HoSb₂O₄Cl [P4/mmm] | HSE06 | theoretical band gap 1.71 eV
LaBr3 [R-3], on the lattice of YBr3 | HSE06+D3 | theoretical band gap 4.92 eV; vs experiment: unstrained LaBr3 (P63/m): optical gap = 5.4 eV (10 K, synchrotron luminescence excitation spectra)
CO2 [I-42d] | mBJ+SOC | theoretical band gap 10.27 eV
Ag₂Ga₂SSe₃ [P1], P1 order with 67% unlike pairs | r2SCAN | theoretical band gap 1.05 eV
Be₃ZnS₃Te [Pm] | HSE06 | theoretical band gap 2.05 eV
WNb₃C₂N₂ [P3m1] | BEEF-vdW | theoretical band gap 0.00 eV
CsIBr [Cm], Cm order with 100% unlike pairs | HSE06 | theoretical band gap 2.82 eV
NbGe2 [I4/mmm], -0.75% biaxial strain in the (001) plane | HISS | theoretical band gap 0.00 eV; vs experiment: unstrained NbGe2 (P6222): band gap = 0 eV (a metal, no gap)
C5H4N2O3Se2 [P-1], at 6 GPa | HSE06+D3 | theoretical band gap 2.58 eV
Ga3Al3As2Sb4 [P3m1] | LAK | theoretical band gap 0.00 eV
delafossite CuGaO2 [R-3m], +2.25% shear strain between [1-100] and [0001] | GW (G0W0@HSE06) | theoretical band gap 2.86 eV; vs experiment: unstrained CuGaO2 (R-3m): band gap = 2.55 eV (powder, optical absorption)
Ag4ScGaB2S8 [C2] | HSE03 | theoretical band gap 2.54 eV